Simulation summary

At the r²SCAN-L level, intermetallic LaHfNi [P4/nmm, no. 129] shows a volume of 22.9 Å³/atom.
At the PET-MAD-S 1.6+D3(BJ) (machine-learned potential) level, Cd₄PbTe₄Se [Imm2, no. 44] shows a volume of 35.5 Å³/atom.
At the PBEsol level, AgKSO₄ [I4̄, no. 82] shows a volume of 18.6 Å³/atom.
At the r2SCAN level, intermetallic MgLa₂Ga₃ [P4/mmm, no. 123] shows a volume of 23.7 Å³/atom.
At the r2SCAN level, HgGe₂ZnTe₄ [C2/m, no. 12] shows a volume of 26.1 Å³/atom.
At the r²SCAN-L level, Cs2PbSe2O8 [R-3m] shows a volume of 17.9 Å³/atom.
According to PBEsol, intermetallic Mn₃Sn₂Al [Cmmm, no. 65] (remark: not the ground state) has a volume of 15.0 Å³/atom.
According to optB88-vdW, intermetallic Pt₃Zn [I4/mmm, no. 139] has a volume of 15.3 Å³/atom. When Pt3Zn (Pm-3m) is measured, the volume is 14.75 Å³/atom (diffraction).
According to r2SCAN, intermetallic Ru₄RhPt [P6̄m2, no. 187] has a volume of 13.9 Å³/atom.
According to PBEsol, Zr4AlGe [I422] has a volume of 19.8 Å³/atom.
According to r2SCAN, Ga₂B₃As₃Sb₂ [Imm2, no. 44] (under 16 GPa pressure) has a volume of 16.5 Å³/atom.
At the r²SCAN+D3(BJ) level, Cu2SiO3 [Cmc21] shows a volume of 12.4 Å³/atom.
At the PBEsol level, AlB₄N₅ [I4̄m2, no. 119] (under 10 GPa pressure) shows a volume of 6.5 Å³/atom.
According to r²SCAN+D4, PNO [I212121] (-1.6% uniaxial strain along [100]) has a volume of 12.0 Å³/atom.
According to PBEsol, the nickel zinc carbide Ni₆Zn₂C [Fm3̄m, no. 225] has a volume of 10.4 Å³/atom.
According to r2SCAN, Mg4ZnS4Te [I-4] has a volume of 23.8 Å³/atom.